How well do first-principles methods describe C10H6F4O4 (P21/c)?

### Volume
| source | value | notes |
|---|---|---|
| r2SCAN+rVV10 | 9.83 Å³/atom | calculated |
| measured | 10.75 Å³/atom | 296 K, diffraction |